Simulation summary

We ran SevenNet-0+D3(BJ) (machine-learned potential) on α-KrF2 in I4/mmm (at 6 GPa) and found that its lowest ω_opt(Γ) (< 0 if imaginary) is 77.58 cm⁻¹.
When Cd4Cu4As3P in I4mm is calculated with HISS, the calculated bandgap energy is 0.00 eV.
When Ba2TlTaO6 in Fm-3m (+1.6% axial strain along [001] at fixed cross-section) is calculated with TASK, the calculated bandgap energy is 3.10 eV.
When Sr2CuO3 in Immm is calculated with hybrid DFT (HSE06), the lowest ω_opt(Γ) (< 0 if imaginary) is 117.0 cm⁻¹.
When Ag3SbO4 in P-43n (uniaxial strain ε = +1% along [110]) is calculated with hybrid DFT (HSE06) (remark: doubtful), the calculated smallest direct gap is 0.821 eV.
We ran MACE-MPA-0 (machine-learned potential) on FeRh2In in P4/mmm and found that its bulk elastic modulus is 173 GPa.
We ran r²SCAN+rVV10 on LaZnSi in P-6m2 (+1% (0001) biaxial strain) and found that its average volume per atom is 22.7 Å3/atom.
We ran TM on Ba2Sb in I4/mmm and found that its calculated bandgap energy is 0.00 eV.
We ran optB86b-vdW+SOC on Fe3PdP in Pm-3m and found that its net spin moment is 1.48 Bohr magnetons per atom.
We ran DFT-PBEsol on lanthanum diselenide in Immm (+1.5% (010) biaxial strain) and found that its average volume per atom is 28.8 Å3/atom.
We ran DFT-PBEsol on Ga3AlAs2Bi2 in P3m1 (remark: doubtful: two programs disagree under PBEsol; metallic, and in good metals electrons carry most of the heat; the lattice part leaves out scattering by electrons, so may be too high) and found that its average κL at room temperature is 4.857 W/m·K, its phonon thermal conductivity perpendicular to the c-axis at room temperature is 5.968 W/m·K, its lattice thermal conductivity parallel to c (300 K) is 2.633 W/m·K and its κl,avg (300 K, no isotope scattering) is 4.875 W/m·K.
When Rb2AcYSe4 in P2/m is calculated with DFT (r2SCAN), the directional harmonic mean hole mass ⟨1/mh*⟩⁻¹ is 0.575 mₑ.
We ran DFT (r2SCAN) on Cs2KIrH6 in Fm-3m (remark: doubtful) and found that its directional harmonic mean hole mass ⟨1/mh*⟩⁻¹ is 8.027 mₑ.
We ran TM on YGaO2Se in P4mm (remark: doubtful: the cell isn't fully relaxed) and found that its E_form is -2.34 eV atom⁻¹.
We ran HSE06+BSE on Cs3TlCl4 in I4/mmm and found that its binding energy Eb of the lowest-energy direct exciton is 1.210 eV, its lowest dipole-allowed exciton energy is 3.761 eV and its refractive index at 589 nm including excitonic effects is 1.874.
We ran hybrid DFT (HSE06) on Rb3TeF in Pm-3m (+1% (001) biaxial strain) and found that its average volume per atom is 34.8 Å3/atom.
When MgCdZn2S4 in I-4 is calculated with PET-OMat-S (machine-learned potential), the average volume per atom is 22.3 Å3/atom.
When In2PbGeTe2 in Cm (+1% (001) biaxial strain) is calculated with rVV10, the average volume per atom is 36.8 Å3/atom.
When In2AlSb3 in Cm is calculated with DFT (r2SCAN), the E_form is -0.24 eV atom⁻¹.
When Nb3Ta2Mo in Amm2 is calculated with r²SCAN+D3(BJ), the density of electronic states g(E) within roughly 0.2 eV on either side of the Fermi level is 1.107 states/eV per atom.
We ran DFT (r2SCAN) on ScTaAl4 in F-43m and found that its lowest ω_opt(Γ) (< 0 if imaginary) is 139.1 cm⁻¹.
We ran BEEF-vdW on Ta2PtPd in Cmmm and found that its density of electronic states g(E) within roughly 0.2 eV on either side of the Fermi level is 0.707 states/eV per atom, its Fermi-surface average of vF is 5.079 10⁵ m/s, its Hill-averaged shear modulus GH is 91.09 GPa, its VRH Young's modulus is 239.9 GPa, its isotropic Poisson ratio (VRH) is 0.317 and its vL (polycrystal) is 4.519 km s⁻¹.
When LaScSe2 in R3m is calculated with hybrid DFT (HSE06), the density of electronic states g(E) within roughly 0.2 eV on either side of the Fermi level is 0.246 states/eV per atom and the Fermi-surface average of vF is 3.386 10⁵ m/s.
We ran SevenNet-0 (machine-learned potential) on Re2GaC in R3m (remark: doubtful: it relaxed to a cell whose proportions differ from the given one's by over 8%; without LO-TO splitting) and found that its highest Γ-point phonon frequency is 679 cm⁻¹.
We ran DFT-PBEsol on cadmoselite (cadmium selenide) (uniaxial strain ε = +1.5% along [11-20]) and found that its E_strain is 0.824 meV atom⁻¹ and its σ_uniaxial (tensile > 0) is 0.626 GPa.
We ran DFT-PBEsol on KScTeSe in P1 and found that its average volume per atom is 28.3 Å3/atom.
We ran DFT (r2SCAN) on Sn2PbSi in C2/m and found that its E_form is 0.23 eV atom⁻¹.
We ran SevenNet-l3i5 (machine-learned potential) on HfNb2TiN2 in Pm and found that its E_form is -1.11 eV atom⁻¹.
When CdI2-type silicon disulfide is calculated with CAM-B3LYP, the calculated smallest direct gap is 5.803 eV.
When Al5As2Sb3 in R-3m ((11-20) in-plane biaxial strain of -3%, no out-of-plane cell relaxation) is calculated with DFT (r2SCAN) (remark: without LO-TO splitting), the highest Γ-point phonon frequency is 315 cm⁻¹.
We ran SOGGA on Hg2Ag3 in C2/m (constrained to the Au2Ag3 lattice) and found that its density of electronic states g(E) within roughly 0.2 eV on either side of the Fermi level is 0.256 states/eV per atom.
When barium zirconate in Cmmm is calculated with r²SCAN+D3(BJ), the average volume per atom is 15.1 Å3/atom. Experimentally, BaZrO3 (Pm-3m) has a volume of 14.73 Å³/atom (diffraction).